Computed values

## C20H20F6O4PS12 in P-1, at 1 GPa
r2SCAN+D3(BJ) results
remark: doubtful: two programs disagree under rVV10
unit-cell parameter c: 15.82 angstrom
experiment: C20H20F6O4PS12 (P-1): a = 5.781, b = 9.22, c = 15.784 Å (single crystal, 293 K, single-crystal X-ray diffraction, on the paper's own axes)

## SnGe7C2 in I-4m2, uniaxial strain ∥ [100]: -0.75%
r2SCAN meta-GGA results
unit-cell parameter c: 27.62 angstrom
density ρ: 5.663 g/cm3
avg. NN distance r_NN: 2.253 angstrom
shortest bond length from Ge to its first coordination sphere: 2.118 angstrom
longest Ge bond length in the first coordination shell: 2.393 angstrom
average transverse strain: 0.216 %